DFT results

TiRh3Al2 [C2/m] was studied in DFT-r2SCAN, where its formation enthalpy equals -1.1 eV atom⁻¹.

monoclinic Cu2Te3 [C2/m, No. 12] was studied in r²SCAN+rVV10, where its formation enthalpy equals 0.0 eV atom⁻¹.

hexagonal Pb4PdPt3 [P-62m, No. 189] was studied in DFT-r2SCAN, where its formation enthalpy equals -0.1 eV atom⁻¹.

tetragonal ClGaS4Zn3 [I-4, No. 82] was studied in r²SCAN+rVV10, where its formation enthalpy equals -1.0 eV atom⁻¹.

Within r²SCAN+rVV10, tetragonal Bi2Hf4Zn [I4/mmm, No. 139] is found to have a formation enthalpy of -0.2 eV atom⁻¹.

Fe3Al2Si3 [P-1] was studied in DFT-r2SCAN, where its formation enthalpy equals -0.3 eV atom⁻¹.

Within DFT-r2SCAN, monoclinic Cs8O16TeW3 [Pm, No. 6] is found to have a formation enthalpy of -2.2 eV atom⁻¹.

Within DFT-r2SCAN, La2NTe [P4/nmm] is found to have a formation enthalpy of -1.7 eV atom⁻¹.

CaAg2CrO5 [I4/mcm] was studied in DFT-PBEsol, where its formation enthalpy equals -1.5 eV atom⁻¹.

GeO2 [C2/c] was studied in DFT-r2SCAN, where its formation enthalpy equals -1.8 eV atom⁻¹. Experimentally, GeO2 (P3121) has a formation enthalpy of -550 kJ/mol (298 K, thermochemical tables).

hexagonal Fe3Sn was studied in DFT-r2SCAN, where its formation enthalpy equals 0.1 eV atom⁻¹.

Within r²SCAN+rVV10, rhombohedral B5S3Se2 [R-3m, No. 166] is found to have a formation enthalpy of -0.4 eV atom⁻¹.

rhombohedral Al8As7BiS8Zn8 [R3m, No. 160] was studied in r²SCANh, where its formation enthalpy equals -0.8 eV atom⁻¹.

Within revTPSS, Ti2ZnN [P-3m1] is found to have a formation enthalpy of -1.1 eV atom⁻¹.

AlSiO2(AsO4) [P212121] was studied in r²SCAN+rVV10, where its formation enthalpy equals -2.4 eV atom⁻¹.

monoclinic AlCsNi12O18Ti2 [C2/m, No. 12] was studied in r²SCAN+U, where its formation enthalpy equals -1.7 eV atom⁻¹.

Within DFT-r2SCAN, monoclinic CdCuGaS3 [Cm, No. 8] is found to have a formation enthalpy of -0.7 eV atom⁻¹.

monoclinic BiCd5Cu12Ge5InTe24 [C2, No. 5] was studied in HSEsol, where its formation enthalpy equals -0.2 eV atom⁻¹.

white P [P-1, No. 2] was studied in r²SCAN+rVV10, where its formation enthalpy equals 0.2 eV atom⁻¹. Experimentally, P (red) has a formation enthalpy of -17.57 kJ/mol (298 K, relative to white phosphorus).

ScRhTe [P63mc] was studied in DFT-r2SCAN, where its formation enthalpy equals -1.2 eV atom⁻¹.

tetragonal HgIn8PbSe20Zn5 [I-4, No. 82] was studied in r²SCAN+rVV10, where its formation enthalpy equals -0.7 eV atom⁻¹.

Within DFT-r2SCAN, V2Hg2C [P-3m1] is found to have a formation enthalpy of -0.3 eV atom⁻¹.

NaGaSiO4 [R3] was studied in DFT-r2SCAN, where its formation enthalpy equals -2.5 eV atom⁻¹.

ThNi7 [P-3m1] was studied in DFT-r2SCAN, where its formation enthalpy equals -0.2 eV atom⁻¹.

monoclinic GaO4Ta [C2/m, No. 12] was studied in DFT-r2SCAN, where its formation enthalpy equals -2.7 eV atom⁻¹.

Within DFT-r2SCAN, orthorhombic B4TiW2 [Immm, No. 71] is found to have a formation enthalpy of -0.7 eV atom⁻¹.

orthorhombic S2Sc3Se [Immm, No. 71] was studied in DFT-r2SCAN, where its formation enthalpy equals -2.0 eV atom⁻¹.

monoclinic C24Ca11Mo [Pm, No. 6] was studied in DFT-r2SCAN, where its formation enthalpy equals -0.1 eV atom⁻¹.

Within DFT-r2SCAN, trigonal CsLaSi4 [P-3m1, No. 164] is found to have a formation enthalpy of -0.3 eV atom⁻¹.

CaMgTe2 [Fd-3m] was studied in r²SCAN+rVV10, where its formation enthalpy equals -1.4 eV atom⁻¹.

Within DFT-r2SCAN, Ni45IrTe32 [Pm] is found to have a formation enthalpy of -0.1 eV atom⁻¹.

Within DFT-r2SCAN, monoclinic HfNb2Os2Ta2W12 [C2/m, No. 12] is found to have a formation enthalpy of -0.2 eV atom⁻¹.